{"compound": "molybdenum trioxide", "space_group": "#13", "method": "HSE", "theoretical bandgap energy [eV]": 3.11, "experimental value": "MoO3 (Pnma): optical gap = 3.1 eV (commercial sample, approximate, optical absorption edge)"}
{"compound": "As2Te3", "space_group": "Pnn2", "method": "r2SCAN+rVV10", "theoretical bandgap energy [eV]": 0.71, "experimental value": "As2Te3 (amorphous): optical gap = 0.83 eV (298 K, Tauc gap)"}
{"compound": "lithium beryllium silicate", "space_group": "#14", "method": "HSE", "theoretical bandgap energy [eV]": 7.74}
{"compound": "RaHf", "space_group": "P4/nmm", "method": "r2SCAN+D4", "theoretical bandgap energy [eV]": 0.00}
{"compound": "LiInTe2", "space_group": "P-4m2", "method": "r2SCAN+rVV10", "theoretical bandgap energy [eV]": 1.30, "experimental value": "LiInTe2 (chalcopyrite, I-42d): band gap = 1.46 eV"}
{"compound": "NaZnSnSb", "space_group": "#169", "method": "r²SCAN", "theoretical bandgap energy [eV]": 0.37}
{"compound": "CuFe2InSe4", "space_group": "I-42m", "method": "HSE", "theoretical bandgap energy [eV]": 1.68}
{"compound": "Cs4SCl2", "space_group": "#65", "method": "DD-r2SCANH with spin-orbit coupling", "theoretical bandgap energy [eV]": 3.78}
{"compound": "defect chalcopyrite cadmium gallium telluride", "space_group": "#82", "system": "start: r²SCAN", "method": "GW (G₀W₀@r2SCAN)", "theoretical bandgap energy [eV]": 2.28}
{"compound": "Sc3BiSb2", "space_group": "#164", "method": "r²SCAN", "theoretical bandgap energy [eV]": 0.00}
{"compound": "Ba2Al6SnTe12", "space_group": "#5", "method": "HSE", "theoretical bandgap energy [eV]": 2.34}
{"compound": "Sr16Al8Ta3Nb5O48", "space_group": "#123", "method": "HSE", "theoretical bandgap energy [eV]": 4.62}
{"compound": "NdAc3Be4O10", "space_group": "#1", "method": "r²SCAN", "remark": "4f levels left out", "theoretical bandgap energy [eV]": 4.75}
{"compound": "Li5ZnSi2", "space_group": "I-42d", "method": "r²SCAN", "theoretical bandgap energy [eV]": 0.00}
{"compound": "RbCuO", "space_group": "#139", "method": "r2SCAN+U", "theoretical bandgap energy [eV]": 1.87}
{"compound": "CaSn2N2", "space_group": "#166", "method": "HSE", "theoretical bandgap energy [eV]": 2.07}
{"compound": "In2Po2O7", "space_group": "#227", "method": "r2SCANh", "theoretical bandgap energy [eV]": 2.89}
{"compound": "rutile hafnium oxide", "method": "HSEsol", "theoretical bandgap energy [eV]": 5.61, "experimental value": "HfO2 (phase not stated): band gap = 5.6 eV"}
{"compound": "BiSnTe4", "space_group": "#164", "method": "HSE", "remark": "without spin-orbit coupling", "theoretical bandgap energy [eV]": 0.46}
{"compound": "CsScSe2", "space_group": "#166", "method": "HSE", "theoretical bandgap energy [eV]": 2.21}
{"compound": "RbGaSi7Te12", "space_group": "P1", "method": "GGA-PBEsol", "theoretical bandgap energy [eV]": 1.72}
{"compound": "Lu3Ga5O12 garnet", "method": "HSE", "theoretical bandgap energy [eV]": 5.26, "experimental value": "optical gap = 5.53 eV (295 K, absorption onset)"}
{"compound": "La4Re6O19", "space_group": "#197", "method": "r²SCAN", "theoretical bandgap energy [eV]": 0.00, "experimental value": "band gap = 0 eV (KSbO3-type cubic, metallic, no gap)"}
{"compound": "sulvanite-type copper vanadium selenide", "method": "HSE", "theoretical bandgap energy [eV]": 1.72}
{"compound": "SnGe2O6", "space_group": "Pbcn", "method": "HSE", "theoretical bandgap energy [eV]": 3.75}
{"compound": "Ca2SnGeTe4", "space_group": "#6", "method": "HSE", "theoretical bandgap energy [eV]": 1.03}
{"compound": "AgBiTi2O6", "space_group": "R3", "method": "HSE", "theoretical bandgap energy [eV]": 3.81}
{"compound": "HgZnSn2P4", "space_group": "#82", "method": "HSE", "theoretical bandgap energy [eV]": 1.03}
{"compound": "LiGa2AlTe3", "space_group": "#13", "method": "r2SCAN+rVV10", "theoretical bandgap energy [eV]": 0.39}
{"compound": "PtSe", "space_group": "#221", "method": "r²SCAN", "theoretical bandgap energy [eV]": 0.00}
{"compound": "In4AsP3", "space_group": "Pmn21", "method": "r2SCAN+rVV10", "theoretical bandgap energy [eV]": 0.88}
{"compound": "K4ZnSeS2", "space_group": "#2", "method": "HSE", "theoretical bandgap energy [eV]": 2.75}